Simulation summary

Crystal  Space group  System  Theory  Remark  Result  lab value
MgAl  R-3m  (10-10) surface, 6.1 Å film  PBEsol  -  electron work function 3.9 eV  -
S5Sb4Te  -  nanosheet  PBEsol+D3(BJ)  doubtful  CBM depth below vacuum 4.2 eV  -
Ge2W(001) slab  I4/mmm, tetragonal  film thickness 4.1 Å  PBE  -  mean nearest-neighbour (NN) spacing 2.676 Å; slab thickness between the outermost nuclei 2.658 Å; minimum nearest-neighbour distance 2.658 Å  -
B1 CGe  -  -  r2SCAN  -  N(E) within ~0.2 eV of E_F 0.394 states/eV per atom; ⟨v_F⟩ 7.134 10⁵ m/s  -
HfS2Se2Ti  -  Bi-on-Hf substitution (Bi_Hf) in a sheet, 25% Bi doping  LDA  -  N(E) within ~0.4 eV of E_F 0.179 states/eV per atom  -
wurtzite CdS  P63mc  (10-10) surface, 7.3 Å film  vdW-DF2  -  VBM depth below vacuum 6.2 eV  CdS (P63mc): ionisation energy 7.26 eV (photoemission)
O3Y2(010) slab  Pbcn, orthorhombic  film thickness 5.8 Å  LDA  -  theoretical minimum direct band gap 2.816 eV  bulk O3Y2 (cubic, Ia-3): band gap 5.6 eV
Al3AsN2  Cmc21, orthorhombic  -  LDA  doubtful: it includes the strain energy of another functional's geometry  ΔE_f -1.3 eV atom⁻¹  -
AlCNbTi  P-3m1, trigonal  neutral H interstitial (H_i), 32-atom supercell, referenced to the pure elements  PET-MAD-S 1.6 (machine-learned potential)  -  formation energy 0.2 eV  -
GaInO3(0001) slab  R-3, rhombohedral  film thickness 4.7 Å  PBEsol  -  surface energy σ 1.3 J/m2  -
Sb4Se3Te3  -  nanosheet  SCAN  doubtful  CBM depth below vacuum 4.4 eV  -
rhombohedral LiNbO3(11-20) slab  R3c, rhombohedral  film thickness 10.4 Å  PBE  -  mean nearest-neighbour (NN) spacing 1.884 Å; slab thickness between the outermost nuclei 9.795 Å; minimum nearest-neighbour distance 1.777 Å  -
Ge3Se2SnTe2(010) slab  Cm, monoclinic  film thickness 10.3 Å  PBEsol  -  surface energy σ 0.4 J/m2  -
K4OI2  I4/mmm  (100) surface, 10.7 Å film  PBE  -  mean nearest-neighbour (NN) spacing 2.894 Å; slab thickness between the outermost nuclei 8.348 Å; minimum nearest-neighbour distance 2.545 Å  -
Pb2Si3CGe4  Cm  -  RPBE  -  N(E) within ~0.4 eV of E_F 0.305 states/eV per atom  -
Al2AsSb(11-20) slab  P3m1, trigonal  film thickness 8.4 Å  PBEsol  -  CBM depth below vacuum 3.9 eV  -